Calculated properties

V$_{2}$Ni$_{5}$Pd (I4/mmm); r2SCAN meta-GGA; D$_{calc}$: 8.944 g/cm³; ⟨d$_{NN}$⟩: 2.539 Å; lattice parameter a: 5.108 Å; c lattice constant: 7.141 Å; average distance between Pd and its 12 nearest neighbours: 2.544 Å; average distance between Ni and its 12 nearest neighbours: 2.544 Å
Sr$_{4}$Cu$_{2}$N (I4/mmm); r2SCAN meta-GGA; D$_{calc}$: 3.973 g/cm³; ⟨d$_{NN}$⟩: 2.738 Å; lattice parameter a: 5.147 Å; c lattice constant: 15.51 Å; ⟨d⟩ from the Cu site to its 9 NNs: 3.441 Å
CaCu2Zn2B (P4/mmm); r2SCAN meta-GGA; D$_{calc}$: 5.714 g/cm³; ⟨d$_{NN}$⟩: 2.305 Å; lattice parameter a: 4.022 Å; c lattice constant: 5.547 Å; ⟨d⟩ from the Cu site to its 2 NNs: 2.011 Å
KLiO (F$\bar{4}$3m); r2SCAN meta-GGA; D$_{calc}$: 2.113 g/cm³; ⟨d$_{NN}$⟩: 2.511 Å; lattice parameter a: 5.799 Å; ⟨d⟩ from the K site to its 4 NNs: 2.511 Å
Na$_{4}$Ca$_{4}$As$_{3}$P (P$\bar{4}$3m); r2SCAN meta-GGA; D$_{calc}$: 2.593 g/cm³; ⟨d$_{NN}$⟩: 2.961 Å; lattice parameter a: 6.878 Å; average distance between P and its 8 nearest neighbours: 2.959 Å; average distance between As and its 8 nearest neighbours: 2.985 Å
Cu$_{3}$O (P$\bar{3}$1m); r2SCAN meta-GGA; D$_{calc}$: 8.008 g/cm³; ⟨d$_{NN}$⟩: 2.057 Å; lattice parameter a: 4.730 Å; c lattice constant: 4.424 Å; ⟨d⟩ from the Cu site to its 2 NNs: 2.057 Å
CoAuSn2 (P-3m1); r2SCAN meta-GGA; D$_{calc}$: 10.62 g/cm³; ⟨d$_{NN}$⟩: 2.615 Å; lattice parameter a: 4.094 Å; c lattice constant: 5.316 Å; ⟨d⟩ from the Co site to its 8 NNs: 2.615 Å
CIn4Cl6O (R3m); r²SCAN+D3(BJ); D$_{calc}$: 3.210 g/cm³; ⟨d$_{NN}$⟩: 2.179 Å; lattice parameter a: 13.18 Å; c lattice constant: 7.226 Å; average In-site bond length (first coordination sphere): 2.502 Å
TiTaNbIr (F$\bar{4}$3m), -1% isotropic strain within the (001) plane; r2SCAN meta-GGA; D$_{calc}$: 13.36 g/cm³; ⟨d$_{NN}$⟩: 2.748 Å; minimum distance from Nb to its nearest neighbors: 2.748 Å; d$_{max}$ from Nb to its first coordination shell: 2.748 Å; ε$_{zz}$ (z normal to the (001) plane): 0.923 %
CeIrSi$_{3}$ (I4mm); DFT (PBEsol); D$_{calc}$: 8.081 g/cm³; ⟨d$_{NN}$⟩: 2.492 Å; lattice parameter a: 4.194 Å; c lattice constant: 9.732 Å; ⟨d⟩ from the Ce site to its 17 NNs: 3.217 Å [observed: a = 4.252, c = 9.715 Å]
Y$_{3}$Fe$_{2}$Hg (P4/mmm); DFT (PBEsol) (remark: not the ground state); D$_{calc}$: 7.789 g/cm³; ⟨d$_{NN}$⟩: 2.949 Å; lattice parameter a: 3.406 Å; c lattice constant: 10.64 Å; ⟨d⟩ from the Hg site to its 14 NNs: 3.320 Å
CsHS (P2$_{1}$/m); r2SCAN meta-GGA; D$_{calc}$: 2.950 g/cm³; ⟨d$_{NN}$⟩: 1.973 Å; lattice parameter a: 4.877 Å; lattice parameter b: 5.395 Å; c lattice constant: 7.265 Å; angle between the a and c axes of the conventional cell: 102.2 °
Ba$_{2}$SnF$_{8}$ (C2/m); r2SCAN meta-GGA; D$_{calc}$: 4.481 g/cm³; ⟨d$_{NN}$⟩: 2.188 Å; lattice parameter a: 10.74 Å; lattice parameter b: 8.048 Å; c lattice constant: 4.951 Å; angle between the a and c axes of the conventional cell: 109.1 °
A15 Nb$_{3}$Si (Pm$\bar{3}$n), uniaxially strained by -0.5% along [110]; r2SCAN meta-GGA; D$_{calc}$: 7.701 g/cm³; ⟨d$_{NN}$⟩: 2.619 Å; minimum distance from Si to its nearest neighbors: 2.844 Å; d$_{max}$ from Si to its first coordination shell: 2.851 Å; mean strain normal to the load axis: 0.171 % [observed: unstrained Nb3Si (hexagonal): density 7.8 g/cm³]
CsRbWF6 (P3m1); r2SCAN meta-GGA; D$_{calc}$: 5.333 g/cm³; ⟨d$_{NN}$⟩: 2.197 Å; lattice parameter a: 6.313 Å; c lattice constant: 4.656 Å; ⟨d⟩ from the W site to its 6 NNs: 1.970 Å
Y2Pt2Au (Immm); r2SCAN meta-GGA; D$_{calc}$: 11.95 g/cm³; ⟨d$_{NN}$⟩: 2.809 Å; lattice parameter a: 4.159 Å; lattice parameter b: 6.512 Å; c lattice constant: 7.847 Å; ⟨d⟩ from the Au site to its 4 NNs: 2.831 Å
Hf$_{2}$IrCu (Fm$\bar{3}$m); r2SCAN meta-GGA; D$_{calc}$: 14.86 g/cm³; ⟨d$_{NN}$⟩: 2.812 Å; lattice parameter a: 6.494 Å; ⟨d⟩ from the Ir site to its 8 NNs: 2.812 Å
Hf$_{4}$GaPC$_{2}$ (P$\bar{6}$m2); r2SCAN meta-GGA; D$_{calc}$: 11.09 g/cm³; ⟨d$_{NN}$⟩: 2.417 Å; lattice parameter a: 3.354 Å; c lattice constant: 12.90 Å; ⟨d⟩ from the Ga site to its 12 NNs: 3.137 Å
CoNi$_{3}$S$_{4}$ (P$\bar{4}$3m); r2SCAN meta-GGA; D$_{calc}$: 4.588 g/cm³; ⟨d$_{NN}$⟩: 2.187 Å; lattice parameter a: 5.085 Å; ⟨d⟩ from the Co site to its 4 NNs: 2.182 Å
Sc$_{3}$PdN (I4/mcm); r2SCAN meta-GGA; D$_{calc}$: 5.106 g/cm³; ⟨d$_{NN}$⟩: 2.323 Å; lattice parameter a: 6.153 Å; c lattice constant: 8.772 Å; ⟨d⟩ from the N site to its 6 NNs: 2.217 Å
Mg$_{7}$Sn (Fm$\bar{3}$m); r2SCAN meta-GGA; D$_{calc}$: 2.652 g/cm³; ⟨d$_{NN}$⟩: 3.174 Å; lattice parameter a: 8.977 Å; ⟨d⟩ from the Sn site to its 12 NNs: 3.174 Å
LaZnSn$_{2}$ (P4/nmm); DFT (PBEsol); D$_{calc}$: 7.406 g/cm³; ⟨d$_{NN}$⟩: 2.994 Å; lattice parameter a: 4.459 Å; c lattice constant: 9.963 Å; ⟨d⟩ from the La site to its 12 NNs: 3.308 Å
LiIrO$_{2}$ (R$\bar{3}$m); r2SCAN meta-GGA; D$_{calc}$: 9.775 g/cm³; ⟨d$_{NN}$⟩: 2.115 Å; lattice parameter a: 3.154 Å; c lattice constant: 13.68 Å; ⟨d⟩ from the O site to its 6 NNs: 2.151 Å
CsRb$_{7}$Te$_{4}$ (Pm); r2SCAN meta-GGA; D$_{calc}$: 3.609 g/cm³; ⟨d$_{NN}$⟩: 3.653 Å; lattice parameter a: 9.079 Å; lattice parameter b: 5.615 Å; c lattice constant: 11.21 Å; angle between the a and c axes of the conventional cell: 90.56 °